Q: What does HSE06 hybrid DFT give for LaAuSi [Cmcm]?
A: The average volume per atom is 23.3 Å3/atom.

Q: What does SevenNet-0 (machine-learned potential) give for Ni4In6BiSb [Amm2, orthorhombic]?
A: The average volume per atom is 19.6 Å3/atom.

Task: estimate the r2SCAN meta-GGA result for Ni2Pd4Ge3 [Amm2, orthorhombic].
Answer: average volume per atom 14.1 Å3/atom

Q: What does GGA-PBEsol give for SrZnCdGa2 [C2]?
A: The average volume per atom is 21.1 Å3/atom.

Task: estimate the PET-OMat-S (machine-learned potential) result for cobalt distannide [I4/mcm, tetragonal].
Answer: average volume per atom 18.6 Å3/atom
Experimentally, it has a volume of 18.42 Å³/atom (diffraction).

Task: estimate the EAM (force field) result for AgCu8 [R-3, rhombohedral].
Answer: average volume per atom 12.5 Å3/atom

Q: What does r²SCAN+rVV10 give for WHfS4 [C2/m, monoclinic]?
A: The average volume per atom is 19.8 Å3/atom.

Q: What does SevenNet-0 (machine-learned potential) give for aluminum diboride [P6/mmm, hexagonal]?
A: The average volume per atom is 8.6 Å3/atom.

Task: estimate the HSE06+D3 result for InRhF6 [C2/m, monoclinic].
Answer: average volume per atom 13.6 Å3/atom

Task: estimate the PET-OMat-S+D3(BJ) (machine-learned potential) result for SrScAgSe3 [Cmcm, orthorhombic].
Answer: average volume per atom 23.2 Å3/atom

Q: What does SevenNet-0 (machine-learned potential) give for Ta2TiNb12 [I4/m]?
A: The average volume per atom is 18.2 Å3/atom.

Task: estimate the GGA-PBEsol result for LiAgBi2ZrO4Se2 [I-4m2, tetragonal].
Answer: average volume per atom 15.8 Å3/atom

Task: estimate the PET-MAD-S 1.6+D3(BJ) (machine-learned potential) result for In3GaAsPSb2 [Amm2].
Answer: average volume per atom 28.9 Å3/atom

Q: What does BEEF-vdW give for PuP [Fm-3m]?
A: The average volume per atom is 23.3 Å3/atom.
In experiments on it, the volume is 22.71 Å³/atom (diffraction).

Task: estimate the r²SCAN+rVV10 result for AgSeO3 [P21/m, monoclinic].
Answer: average volume per atom 13.8 Å3/atom

Task: estimate the GGA-PBEsol result for V4C3 [R-3m].
Answer: average volume per atom 9.5 Å3/atom

Task: estimate the GGA-PBEsol result for InSn2Se4 [I-42d, tetragonal].
Answer: average volume per atom 27.5 Å3/atom

Q: What does PET-OMat-S (machine-learned potential) give for TaIrCo [P63/mmc, hexagonal]?
A: The average volume per atom is 14.1 Å3/atom.

Task: estimate the r2SCAN meta-GGA result for V5GaAl2 [I4/mmm, tetragonal].
Answer: average volume per atom 13.8 Å3/atom

Task: estimate the GGA-PBEsol result for MnCo2Ni12 [C2/m, monoclinic].
Answer: average volume per atom 10.5 Å3/atom

Q: What does GGA-PBEsol give for YNbSe4 [I41/a, tetragonal]?
A: The average volume per atom is 25.3 Å3/atom.

Q: What does GGA-PBEsol give for Y2PTe [P63/mmc]?
A: The average volume per atom is 25.0 Å3/atom.

Task: estimate the r2SCAN meta-GGA result for La2Co2BC3 [P1, triclinic].
Answer: average volume per atom 13.8 Å3/atom

Task: estimate the GGA-PBEsol result for Hf4TeSe3 [C2, monoclinic].
Answer: average volume per atom 19.8 Å3/atom